Computed values

When PrAlO3 (space group R-3c) is calculated with r²SCAN0 (remark: of the electrons alone, at long wavelengths), the RI is 1.98 and the birefringence is 0.0181.
When Ni1 Sc1 (space group Pm-3m) is calculated with RPBE, the lattice constant a is 3.203 angstrom. When Ni1 Sc1 (Pm-3m) is measured, a = 3.171 Å (diffraction).
We ran r²SCAN+rVV10 on tetragonal BiOCl (space group P4/nmm) and found that its cohesive energy is 3.74 eV atom⁻¹.
When B1 Br3 O7 Pb7 (space group C2/c) (using the r²SCAN-relaxed structure) is calculated with hybrid DFT (HSE06), the theoretical band gap is 2.8 eV.
When sinoite (Si<sub>2</sub>ON<sub>2</sub>) is calculated with MS2, the lattice constant a is 8.884 angstrom, the unit cell dimension b is 5.496 angstrom and the c is 4.849 angstrom. Measurements on it find a = 8.871, b = 5.491, c = 4.85 Å (diffraction, on the paper's own axes).
We ran BLYP on type-I clathrate K<sub>4</sub>Si<sub>23</sub> and found that its longitudinal sound speed is 7.06 km/s, its S-wave velocity V<sub>S</sub> is 4.43 km/s and its Debye temperature is 522 K. Experiment gives it a Debye temperature of 577 K (type-I clathrate).
When Fe2 Lu1 O4 (space group R-3m) is calculated with vdW-DF3-opt2, the heat of formation is -2.2 eV atom⁻¹.
We ran r²SCAN+rVV10 on Er-211 (BaEr<sub>2</sub>CuO<sub>5</sub>) and found that its lattice constant a is 12.018 angstrom, its unit cell dimension b is 5.598 angstrom and its c is 7.035 angstrom. Measurements on it find a = 12.142, b = 5.646, c = 7.107 Å (diffraction, on the paper's own axes).
When bcc V is calculated with DFT (LDA), the net magnetic moment μ is 0.0 μB per atom.
When pyrophanite (MnTiO3) (space group R-3) is calculated with r²SCAN+U, with HSE06's ε∞ (remark: the highest of several in any direction), the longitudinal optical phonon frequency at the Γ point is 764 cm⁻¹.
We ran HSEsol on pyrope (Mg<sub>3</sub>Al<sub>2</sub>Si<sub>3</sub>O<sub>12</sub>) (remark: the highest of several) and found that its longitudinal optical phonon frequency at the Γ point is 1078 cm⁻¹.
When CuAl2O4 (space group Fd-3m) is calculated with hybrid DFT (HSE06), the theoretical minimum vertical gap between the valence and conduction bands is 2.86 eV.
When Al3 Li1 N4 Sr1 (space group P-1) (using the r²SCAN-relaxed structure) is calculated with QSGW with the vertex, the theoretical minimum vertical gap between the valence and conduction bands is 5.83 eV.
When Ba2 Bi1 In1 S5 (space group Cmc2<sub>1</sub>) is calculated with rev-vdW-DF2, the heat of formation is -1.4 eV atom⁻¹.
We ran DFT (r2SCAN) on orthorhombic LaGaO<sub>3</sub> (space group Pnma) and found that its lattice constant a is 5.507 angstrom, its unit cell dimension b is 7.794 angstrom and its c is 5.532 angstrom. In the lab, LaGaO3 (Pnma) shows a = 3.89 Å (pseudocubic, pseudocubic cell, on the paper's own axes).
We ran r²SCAN+D4 on CeVO4 (space group I41/amd) and found that its local spin moment on Ce is 0.88 μ_B.